Fe2Ni3Pt (P4/mmm) | DFT-PBEsol (remark: without LO-TO splitting) | highest Γ-point phonon frequency 289 cm-1
ZrSi2C3 (Imm2, orthorhombic) | DFT-r2SCAN (remark: without LO-TO splitting) | highest Γ-point phonon frequency 798 cm-1
Ga3AlNAs3 (Pm) | GFN1-xTB (tight binding) (remark: without LO-TO splitting) | highest Γ-point phonon frequency 377 cm-1
Sr2CrNbO6 (C2/m), +3% uniaxial strain along [010] | DFT-PBEsol (remark: not the ground state; without LO-TO splitting) | highest Γ-point phonon frequency 792 cm-1
Mo6PtAg (Pm-3, cubic) | DFT-PBEsol (remark: without LO-TO splitting) | highest Γ-point phonon frequency 254 cm-1
NiAs-type NbS, biaxial ε_∥ = +3%, (10-10) plane | DFT-HSE06 (remark: without LO-TO splitting) | highest Γ-point phonon frequency 361 cm-1
TiAu2Cu (P4mm, tetragonal) | SevenNet-l3i5 (machine-learned potential) (remark: without LO-TO splitting) | highest Γ-point phonon frequency 222 cm-1
zinc-blende InN, biaxial ε_∥ = +0.8%, (001) plane | DFT-r2SCAN (remark: without LO-TO splitting) | highest Γ-point phonon frequency 457 cm-1 [measured: InN (F-43m): highest zone-centre phonon 457 cm⁻¹ (film, Raman scattering)]
D022 TaPt3 (I4/mmm, tetragonal) | PET-MAD-S 1.6 (machine-learned potential) (remark: without LO-TO splitting) | highest Γ-point phonon frequency 159 cm-1
Mg2Hg4Se5S (Cm), +0.75% biaxial strain in the (100) plane | SevenNet-l3i5 (machine-learned potential) (remark: without LO-TO splitting) | highest Γ-point phonon frequency 307 cm-1
Cu2InGaTe2Se2 (P1) | DFT-r2SCAN (remark: without LO-TO splitting) | highest Γ-point phonon frequency 223 cm-1
Zr2C (P-31m, trigonal) | DFT-r2SCAN (remark: without LO-TO splitting) | highest Γ-point phonon frequency 532 cm-1
Ca2Tl3Al (Cm, monoclinic) | MACE-MPA-0 (machine-learned potential) (remark: without LO-TO splitting) | highest Γ-point phonon frequency 215 cm-1
ordered HgSe0.5Te0.5 (I-42d, tetragonal) | DFT-r2SCAN (remark: without LO-TO splitting) | highest Γ-point phonon frequency 162 cm-1
MgPtZn (Pm, monoclinic) | PET-MAD-S 1.6 (machine-learned potential) (remark: without LO-TO splitting) | highest Γ-point phonon frequency 320 cm-1
Sr2LaNbO6 (C2/m, monoclinic) | MACE-MPA-0+D3(BJ) (machine-learned potential) (remark: without LO-TO splitting) | highest Γ-point phonon frequency 730 cm-1